Computed values

When tetragonal vanadium mononitride in I4₁md is calculated with GAM, the elastic modulus C44 is 238.7 GPa, the Poisson's ratio (Voigt–Reuss–Hill average) is 0.171, the polycrystalline longitudinal sound velocity is 10.27 km/s, the transverse wave speed cT in a polycrystalline solid is 6.465 km/s and the elastic Debye temperature θD is 1033 K. In the lab, VN (B1, Fm-3m) shows a Debye temperature of 420 K (calorimetric, computed per mole of metal atoms, not per mole of all atoms, low-temperature specific heat). In the lab, VN (Fm-3m) shows a Poisson's ratio of 0.256 (film, VRH average of measured elastic constants). When orthorhombic Au₃Sb₂ in Ibam is calculated with DFT (r2SCAN), the calculated energy band gap is 0.00 eV. We ran DFT (PBEsol) on orthorhombic GaMoO₄ in Cmmm and found that its elastic Debye temperature θD is 650.1 K. When Sc5SiSeS3 in Cm (-1.2% biaxial strain in the (010) plane) is calculated with DFT (r2SCAN), the unit-cell parameter a is 11.76 Å, the unit-cell edge length b is 5.336 Å, the c-axis length is 8.310 Å, the mass density is 3.851 g/cm³, the mean nearest-neighbour (NN) spacing is 2.587 Å and the minimum first-shell coordination distance d_min of Si is 2.564 Å. We ran DFT (LDA) on Li2CN2 in I4/mmm (+1% biaxial strain in the (001) plane, other dimensions held) and found that its conduction-band effective mass is 0.71 mₑ. When orthorhombic Sn₂C₃ in Imm2 is calculated with optB88-vdW, the calculated energy band gap is 0.00 eV. When InSeO3H in P-1 is calculated with DFT (r2SCAN), the ΔHf is -0.89 eV atom⁻¹. We ran PET-OMat-S (machine-learned potential) on tetragonal RhIrBaP₂ in I4̄m2 and found that its elastic modulus C44 is 29.24 GPa, its Poisson's ratio (Voigt–Reuss–Hill average) is 0.286, its polycrystalline longitudinal sound velocity is 4.219 km/s, its transverse wave speed cT in a polycrystalline solid is 2.308 km/s and its elastic Debye temperature θD is 281.2 K. We ran LDA (VWN) on rhombohedral SbNiF₆ in R3̄ (P = 4.5 GPa) and found that its net magnetic moment μ is 0.16 μ_B/atom. We ran hybrid DFT (HSE06) on monoclinic AlW₅ in C2/m and found that its B0 is 276 GPa. When tetragonal Cu₄Pd in P4₂/m (biaxial ε∥ = +2.4%, (001) plane) is calculated with PET-MAD-S 1.6 (machine-learned potential), the V/N is 12.4 Å^3/atom. When unstrained Cu4Pd (P42/m) is measured, the volume is 12.44 Å³/atom (diffraction). We ran MACE-MPA-0 (machine-learned potential) on tetragonal GaSn₈N₄ in I4/m (remark: without LO-TO splitting) and found that its maximum zone-center phonon frequency (no LO-TO splitting) is 474 cm-1. We ran DFT (PBEsol) on CaInF6 in Fm-3m (-1.5% biaxial strain in the (001) plane) and found that its calculated energy band gap is 0.00 eV. We ran DFT (PBEsol) on BaSbH in P1 (remark: doubtful) and found that its conduction-band effective mass is 0.19 mₑ. When triclinic C₆H₁₈N₈O₆S₂ in P1̄ is calculated with HSE06+D3(BJ), the calculated direct band gap is 4.292 eV. We ran DFT (PBEsol) on orthorhombic Ir₂Nb₃Zr₃ in Pmm2 (in the Ti₃Nb₃Ir₂ lattice) and found that its elastic Debye temperature θD is 370.0 K. We ran HSE06+D3(BJ) on monoclinic C₅H₈Cl₈Nb₂O₅ in P2₁/c and found that its calculated energy band gap is 3.55 eV. We ran DFT (LDA) on rhombohedral LiH₃N₃C₃S₃Cl in R3m and found that its calculated energy band gap is 1.24 eV. When MgTe in R-3m is calculated with DFT (LDA), the V/N is 31.1 Å^3/atom. Experimentally, MgTe (P63mc) has a volume of 33.00 Å³/atom (diffraction). We ran DFT (r2SCAN) on monoclinic CdLi₂GeSe₃Te in Cm and found that its V/N is 26.0 Å^3/atom. When tetragonal Ag₂Tl₂SeS in P4mm is calculated with DFT (r2SCAN), the V/N is 24.9 Å^3/atom. We ran DFT (PBEsol) on Fr3RbBrCl3 in Amm2 and found that its transverse wave speed cT in a polycrystalline solid is 1.175 km/s and its elastic Debye temperature θD is 111.8 K. When TeOI2 in Pmmn is calculated with HSE06+D3(BJ), the calculated energy band gap is 1.78 eV. We ran PBEsol+D3 on tetragonal OI₂ in I4₁/amd (P = 0.5 GPa) and found that its mean density of states in a window of roughly ±0.4 eV centred on EF is 0.700 states/eV per atom. We ran DFT (r2SCAN) on ZrTiSi in I4/mmm and found that its elastic modulus C33 is 295.9 GPa, its elastic modulus C44 is 92.66 GPa and its Poisson's ratio (Voigt–Reuss–Hill average) is 0.286. When cubic Ni₃Mg₃P₄ in P4̄3m is calculated with DFT (r2SCAN), the mass density is 3.856 g/cm³, the mean nearest-neighbour (NN) spacing is 2.336 Å, the unit-cell parameter a is 5.435 Å and the ⟨d⟩ from the Ni site to its 4 NNs is 2.236 Å. When HfSiO4 in Cmmm (-2.4% biaxial strain in the (010) plane) is calculated with DFT (PBEsol), the calculated direct band gap is 1.943 eV. We ran LAK on trigonal Ti₃Ta₂C₂N₃ in P3m1 (remark: doubtful: it includes the strain energy of another functional's geometry) and found that its ΔHf is -0.91 eV atom⁻¹. When hexagonal dinickel germanide in P6₃/mmc is calculated with DFT (PBEsol), the ΔHf is -0.34 eV atom⁻¹. As measured, Ni2Ge (Pnma) has a formation enthalpy of -111 kJ/mol. We ran hybrid DFT (HSE06) on rhombohedral GaCdSbSe in R3m and found that its calculated energy band gap is 0.91 eV. When trigonal Cd₃BeMg₂Se₆ in P3m1 is calculated with hybrid DFT (HSE06), the ΔHf is -0.94 eV atom⁻¹. When orthorhombic NiCo₃Mn₄ in Amm2 is calculated with PET-OMat-S (machine-learned potential), the Voigt–Reuss–Hill shear modulus is 71.68 GPa, the polycrystalline Young's modulus (Hill) is 187.5 GPa, the Poisson's ratio (Voigt–Reuss–Hill average) is 0.308, the polycrystalline longitudinal sound velocity is 5.387 km/s, the transverse wave speed cT in a polycrystalline solid is 2.840 km/s and the elastic Debye temperature θD is 429.9 K.